Calculated properties

Crystal  Symmetry  System  Theory  Remark  Result  lab value
CdZnTe2  P3m1  -  hybrid DFT (HSE06)  -  computed largest energy gap near the Fermi level 1.634 eV; computed E<sub>gap</sub> (HOMO-LUMO) 1.634 eV  -
HfSnSe2Te2  C2/m  (010) surface, 7.7 Å film  DFT-PBEsol  -  surface energy 0.49 J m-2  -
Ti<sub>2</sub>N (titanium nitride)  No. 162  -  MACE-MPA-0 (machine-learned potential)  -  atomic volume 12.3 Å³/atom  Ti2N (I41/amd): volume 12.58 Å³/atom (diffraction)
MgNi6Ge6  P6/mmm  -  hybrid DFT (HSE06)  doubtful: it includes the strain energy of another functional's geometry  formation energy -0.28 eV atom⁻¹  -
WMoC<sub>2</sub> (tungsten molybdenum carbide)  No. 44  (100) face, slab thickness = 4.3 Å  hybrid DFT (HSE06)  doubtful: it includes the strain energy of another functional's geometry  surface energy 4.07 J m-2  -
Hf-Sn compound Hf<sub>2</sub>Sn  -  (001)-oriented film, roughly 14 Å in thickness, outermost Hf sites occupied by Nb  DFT (r2SCAN)  -  work function φ 3.52 eV  -
Cd<sub>3</sub>Hg<sub>2</sub>STe<sub>4</sub>  No. 160  -  DFT (r2SCAN)  doubtful: the gap is so narrow that the bands may be inverted  conduction-band effective mass 0.03 m_0  -
(001)-oriented β-PtO<sub>2</sub> surface  -  slab thickness = 7.9 Å  SevenNet-0 (machine-learned potential)  -  surface energy 1.52 J m-2  -